DFT results

ScInAl2N4 in I-4, -2.4% uniaxial strain along [001] by r2SCAN → volume per atom 12.4 Å^3/atom
SrCaTi2O6 in P4/mmm by LDA (remark: doubtful: it includes the strain energy of another functional's geometry) → heat of formation -3.73 eV per atom
TaO2, atomically thin sheet by PET-OMat-S (machine-learned potential) → lowest zone-center optical phonon frequency (negative if imaginary) 310.4 cm^-1
La2NiSiO6 in P4/mmm by r2SCAN (remark: not the ground state) → net magnetization 0.17 μB/atom
Sr2RuBiO6 in P4/mmm, on the lattice of Sr2RuNbO6 by PBEsol → electronic DOS in a window of about ±0.2 eV centered on the Fermi energy 0.337 states/eV per atom, max. atomic spin moment m_s 1.051 μB
Au in Fm-3m by PBE (remark: doubtful) → volume per atom 18.2 Å^3/atom; vs measured: volume 16.88 Å³/atom (293 K, diffraction)
Ta2S5 in Pmmn by MACE-MPA-0 (machine-learned potential) (remark: doubtful: it relaxed to a cell whose proportions differ from the given one's by over 8%) → heat of formation -0.69 eV per atom
Ni2VP2O9 in I4cm by PBE+U → net magnetization 0.21 μB/atom